DFT results

At the revTPSS level, Zr2HfN3 (Immm, #71) (+2% (100) biaxial strain) shows a theoretical E_g of 0.00 eV. According to GW (G0W0 from PBE), ordered Mg0.5Zn0.5O (P3m1, #156) (+1.5% (0001) biaxial strain) has a theoretical E_g of 3.52 eV. Measurements on Mg0.5Zn0.5O (alloy) find a band gap of 4.5 eV (film, metastable solid solution). According to r2SCAN, InSc2YN4 (R3m, #160) ((0001) biaxial strain, ε_∥ = +1.5%, ε_⊥ = 0) has a theoretical E_g of 1.19 eV. According to PBEsol+D3(BJ), HgZn3Se2Te2 (Pmm2) has a theoretical E_g of 0.30 eV. According to PBE, RhCd2 (P4/mmm) has a theoretical E_g of 0.00 eV. At the HSE06@PBE level, Ge2N2O (Cmc21) (+3% uniaxial strain along [010]) shows a theoretical E_g of 4.04 eV. According to HSE06@PBE, SbSBr (Pnma, #62) (+2% (010) biaxial strain) has a theoretical E_g of 2.39 eV. Experimentally, unstrained SbSBr (Pnma) has an optical gap of 2.2 eV (approximate, light absorption). According to r2SCAN, beta-AlNi (+1.5% (001) biaxial strain) has a theoretical E_g of 0.00 eV. Experiment gives unstrained AlNi (CsCl structure, Pm-3m) a band gap of 0 eV (metallic, no gap). According to PBE0, oldhamite (CaS) (+1.5% (001) biaxial strain) has a theoretical E_g of 4.20 eV. In experiments on unstrained CaS (Fm-3m), the band gap is 4.41 eV. According to HSE06, In2PN (P3m1, #156) has a theoretical E_g of 0.00 eV. At the PBE+U level, CoZnO2 (R-3m) (started as C2/m) shows a theoretical E_g of 1.03 eV. According to r2SCAN, Ni3Pt3Mn2 (P4mm, #99) (under uniaxial strain of +3% in the [100] direction) has a theoretical E_g of 0.00 eV. At the GW (G0W0 from PBE) level, SnZrO4 (P-3m1, #164) (-0.75% (0001) biaxial strain) shows a theoretical E_g of 3.76 eV. At the PBE level, GeCO4 (P4/nbm, #125) (at the lattice parameters of PbCO4) shows a theoretical E_g of 0.00 eV. At the PBEsol level, In4Cu3Au (P3m1, #156) shows a theoretical E_g of 0.00 eV. At the PBEsol level, ZnCd3S2Se2 (P3m1, #156) shows a theoretical E_g of 0.61 eV. At the HSE06@PBE level, CaNa2OF2 (P4/mmm, #123) (under uniaxial strain of +1% in the [001] direction) shows a theoretical E_g of 3.79 eV. According to r2SCAN, ordered Sn0.375Si0.125Ge0.5 (Cm, #8) has a theoretical E_g of 0.00 eV. According to HSE06@PBE, CuAu-ordered Al0.5Ga0.5N (+2% (001) biaxial strain) has a theoretical E_g of 4.07 eV. At the HSE06@PBE level, wurtzite CdS (+1.2% (11-20) biaxial strain) shows a theoretical E_g of 2.01 eV. Experiment gives unstrained CdS (wurtzite, P63mc) a band gap of 2.5 eV. At the PBE0 level, Mn3Hg2O8 (C2/m, #12) shows a theoretical E_g of 3.40 eV. At the HSE06@PBE level, tetragonal NbLaO4 shows a theoretical E_g of 6.18 eV. Experiment gives NbLaO4 (C2/c) an optical gap of 4.35 eV (from a fit that allows for excitons, at an unstated temperature, by diffuse reflectance, on a powder). According to HSE06@PBE, AlGaIn2S6 (P-6m2, #187) (P = 4 GPa) has a theoretical E_g of 1.59 eV. At the PBEsol level, SnGeS3Se (Ima2) (-1.5% biaxial strain in the (001) plane) shows a theoretical E_g of 0.00 eV.